Compound; Space group; System; Functional; Remark; Result; experimental value
GeSe2 glass; -; reaction Ge-Se + HF → Ge-F + H-Se of one molecule with one Ge-Se bond, at one 2.56 Å bond picked for a low transition state, with the attacked Ge bonded to 2 Se, and the leaving Se to 2 Ge at an angle of 111° to the bond, in the product; r2SCAN+rVV10; a learned potential made the glass; "attacked-Ge Bader charge 0.99 e; Bader charge on the leaving Se atom -0.19 e; net Bader charge on the reacting molecule's F -0.77 e; Bader charge of the transferred hydrogen 0.04 e"; -
interstitial Mo in amorphous La2Si2O7; -; Fermi level at mid-gap; DD-PBE0 on r2SCAN geometries; "not checked against measurements; a learned potential made the glass; a higher charge may be more stable"; ground-state charge state 4 e; -
amorphous InGaZnO4 with 6.9 OH per nm²; -; band of the symmetric Zn-O stretch of OH bonded to two Zn (one mode per cell) at the reacting site after the step O-H* + O-AlCl2* → (O)2AlCl* + HCl (earlier: AlCl3 monomer binds at O-H and loses Cl as HCl), 1.2 nm² cell; r2SCAN+rVV10; "one small patch, and a learned potential made the glass; other bonds also changed, which the equation doesn't show; the product may have lower forms"; "average length of the stretching bonds 1.974 Å; Cartesian interatomic force constant along the bond 6.4 eV/Å²"; -
gallium(III) nitride; -; Sc–N defect pair (Sc_Ga–N_i), charge 0, spin 1/2, about C1 symmetry, nucleus: Ga with 4 N at 1.84 to 1.93 Å, 1.84 Å from the atom with the most spin; DD-PBE0 on HSE06 geometries; -; "⁶⁹Ga quadrupole coupling constant 10.9 MHz; spin density integrated over the atom's Voronoi cell 0.000 electrons"; -
iodine transfer to the surface (SiH2I2* → SiH2I* + I*) on tetragonal WSi2(112) with Si termination and an initial Si adatom density of 14.5 nm⁻²; -; 1.24 nm² cell; r2SCAN+rVV10//rev-vdW-DF2; "the same calculation in rev-vdW-DF2 missed its lab check on clean surfaces' barriers; an adsorbed state may be short-lived; the barrier may be far too high, as the path may not begin at the reactant's lowest pose; the search may have missed a lower arrangement of the layer"; E_TS − E(separately adsorbed products) 1.88 eV; -
W; Pm-3n; C trapped at a vacancy, the lowest of the inequivalent W sites, C next to 6 W, including the vacancy's formation, C taken from diamond; r2SCAN+rVV10 on rescaled r2SCAN geometries; not checked against measurements; E_sol (no ZPE) 3.96 eV; -
an α-In2Se3-type monolayer of Al2SSe2 (S-Al-Se-Al-Se from the bottom); -; the polar form is the one with its fourfold metal below, in a form that is polar, but stacked as AbBaC, on its own relaxed lattice; r2SCAN+rVV10; not checked against measurements; ΔE_tot w.r.t. the polar polymorph -4.96 meV per 5-atom cell; -
aminated monoclinic HfO2(001), with 3.8 bridging NH2 and 3.8 bridging OH per nm²; -; reaction N-H* + AlMe3 → N-AlMe2* + CH4 (first ligand exchange), 1.06 nm² cell; r2SCAN+rVV10; -; "ZPE(TS) − ZPE(adsorbed reactants) -0.11 eV; zero-point energy correction to the transition-state energy relative to the separated reactants -0.04 eV; zero-point vibrational energy (ZPVE) correction to the adsorption energy prior to reaction 0.07 eV; zero-point vibrational energy (ZPVE) correction to the energy of reaction, from separated reactants to separated products 0.01 eV"; -
4H-carborundum; P63mc, no. 186; Ga–Ga defect pair (GaSi–GaSi), 4H polytype, charge 0, on the Si site with 4 C at 1.89 to 1.90 Å; r²SCAN; "such values missed their lab check; the ground state's spin is unsure"; "initial-state Si 2p core-level binding energy shift relative to the pristine crystal for an atom 4.0 Å from the defect center -0.11 eV; initial-state contribution to the Si 2p XPS binding-energy shift from the pristine crystal, averaged over 2 atoms 4.1 Å from the defect centre -0.13 eV; initial-state Si 2p core-level binding energy shift relative to the pristine crystal for an atom 4.6 Å from the defect center -0.01 eV"; -
monoclinic zirconium oxide; -; Os dopant on a Zr site (OsZr), charge 0, spin 1, about C1 symmetry, nucleus: Zr with 7 O at 2.06 to 2.33 Å, 3.36 Å from the atom with the most spin; HSE06; "hardly checked against measurements for such a metal; the isotropic part lacks core polarization"; axial hyperfine parameter b of ⁹¹Zr (defined by A∥ = a + 2b) -0.71 MHz; -
hydroxylated α-Al2O3 (0001) facet with bridge-bonded OH at a surface concentration of 15.3/nm²; -; "N atom (in a molecule with no bond to the surface; bonded to 2 C and Si; accepting an H bond from O) of intact adsorbed SiMe3(NMe2), coverage 0.73 per nm²"; r2SCAN ΔSCF on r2SCAN+rVV10 geometries; not checked against measurements; "N 1s core-electron binding energy (CEBE) relative to that of N with 2 C and one Si as bonded neighbours in the free Me3SiNMe2 molecule -0.51 eV; initial-state contribution to the N 1s core-level shift relative to N bonded to 2 C and Si in gas-phase SiMe3(NMe2) 0.37 eV; final-state (relaxation) part of the N 1s binding-energy shift vs N bound to 2 C and one Si in gaseous (dimethylamino)trimethylsilane -0.88 eV"; -
tetragonal strontium titanium oxide; I4/mcm, no. 140; Cr dopant on a Ti site (CrTi), charge +1, spin 1/2, about C1 symmetry, nucleus: O with 1 Cr at 1.76 Å, 1 Ti at 2.26 Å and 3 Sr at 2.60 to 2.80 Å, 1.76 Å from the atom with the most spin; HSE06; some of the distortion may be the host's own; spin-up minus spin-down p occupation in the atom's PAW sphere -0.069 electrons; -
free-standing Hf0.5Zr0.5O2 slab (parent phase: polar orthorhombic Pca21, orientation: (100), cation layers: 4); -; polar axis c, Hf and Zr in alternate planes, with 2 H2O taken up on each face per 26 Å² cell; LDA on r2SCAN+rVV10 geometries; not checked against measurements; energy measured from the monoclinic (P21/c) bulk and a reservoir of free H2O at 0 K -146.6 meV per cation; -
platinum dialuminide; Fm-3m, no. 225; -; r²SCAN; -; formation energy per atom -0.97 eV atom⁻¹; formation enthalpy = -252 kJ/mol (quoted from the de Boer and Pretorius compilations)
amorphous InGaZnO_x (In/Ga/Zn molar ratio 3/1/2); -; "O atom (neighbours Ga at 1.83 Å (which has 4 O), Zn at 2.06 Å (4 O), In at 2.07 Å (5 O); 3.84 Å from the defect) at an O vacancy holding one H (charge -1; as H on metal; the missing O was bonded to 3 In; nearest metals In at 1.9 Å, In at 2.2 Å, In at 2.2 Å, Zn at 3.5 Å and Zn at 3.5 Å)"; r2SCAN ΔSCF; "not checked against measurements; a learned potential made the glass; it may ionize in a larger cell; metals trap two of the electrons, and in HSE06 such forms are almost never as stable as charge +1; includes a lasting rearrangement of the glass; without the cell's charged background, about 0.2 eV higher per unit of positive charge"; O 1s core-level shift (CLS) from the mean O binding energy in the pristine film 0.00 eV; -
IrAl; Pm-3m, no. 221; Ge diffusion via vacancies, on Ir's site, paired with a vacancy of Ir; RPBE on r2SCAN geometries; not checked against measurements; solute–vacancy binding energy (positive = attractive) 0.02 eV; -